Calculated properties

Compound & Symmetry & Case & Functional & Remark & Result & experiment \\
\hline
BaCu$_4$As$_2$ & Cmmm & - & DFT-r2SCAN & - & volume 18.5 Å³ per atom & BaCu4As2 (R-3m): volume = 18.09 Å³/atom (diffraction) \\
GaCl$_2$I & P$\bar{1}$ & pressurized to 1 GPa & rVV10 & - & lowest optical phonon at the zone centre (negative if imaginary) 37.72 cm⁻¹ & - \\
In$_2$BNP$_2$ & Cm & uniaxial strain ∥ [001]: -2.25%, transverse dimensions constant & DFT-r2SCAN & - & energy relative to the unstrained cell 4.854 meV/atom; uniaxial stress, positive in tension -4.113 GPa & - \\
L12 CoPt$_3$ & - & -1.5% biaxial strain parallel to (001) & MEAM (force field) & without LO-TO splitting & top optical phonon 216 cm⁻¹ & - \\